DFT results

According to PBEsol, a sheet of FeNi2Br6 [C2/m] (1 layer) has a vacuum work function of 5.25 eV.
At the r²SCAN level, the (10-11) surface plane of GeBi2S2Te2 [R-3m, No. 166] (t_film = 3.5 Å) shows a vacuum work function of 4.42 eV.
According to LDA, the (0001) surface plane of hexagonal close-packed lithium (t_film = 7.6 Å) has a vacuum work function of 3.49 eV. Measurements on Li (Im-3m) find a work function of 2.9 eV.
According to PBEsol, a (100) film of NbSiAs (about 10 Å thick, with tin in place of the outermost arsenic) has a vacuum work function of 4.47 eV.
At the r²SCAN level, a sheet of TiZrNTe2 [R3m, No. 160] (1-layer-thick film) (remark: doubtful) shows a vacuum work function of 4.47 eV.
At the PBEsol level, the (11-20) surface of Ge4Si3C [P3m1] (7.5 Å film) shows a vacuum work function of 4.57 eV.
At the LDA level, the (001) surface plane of CdAl5 [P2/m, No. 10] (t_film = 21.6 Å) shows a vacuum work function of 4.22 eV.
At the PBE level, the (001) surface plane of Ti2NbN3 [I4/mmm, No. 139] (t_film = 6.5 Å) shows a vacuum work function of 3.05 eV.
According to revPBE, the (11-20) surface of Ti2CoCuSb2 [R3m] (4.2 Å film) has a vacuum work function of 4.06 eV.
At the PBEsol level, the (100) surface plane of ordered In0.8Ga0.2Te [C2/m, No. 12] (t_film = 12.4 Å) shows a vacuum work function of 4.33 eV.
At the PW91 level, the (100) surface of Sr2HfRuO6 [I4/m] (8.4 Å film) shows a vacuum work function of 4.05 eV.
At the PBE level, the (101) surface plane of L10 NiFe [P4/mmm, No. 123] (t_film = 8.2 Å) shows a vacuum work function of 4.87 eV.
According to PBEsol, an As_Se center in a sheet of niobium diselenide (doped with 12.5% arsenic) (remark: doubtful) has a vacuum work function of 5.40 eV.
According to PBE, the (010) surface plane of CoNi2Al2 [Imm2, No. 44] (t_film = 3.5 Å) has a vacuum work function of 4.46 eV.
At the r²SCAN level, a (100) film of Fe2Ni3 (roughly 7 Å in thickness, corresponding to a {211} face of the cubic parent) shows a vacuum work function of 4.50 eV.
According to PBE, the (100) surface plane of HfNb3N4 [Imm2, No. 44] (t_film = 6.0 Å) has a vacuum work function of 3.84 eV.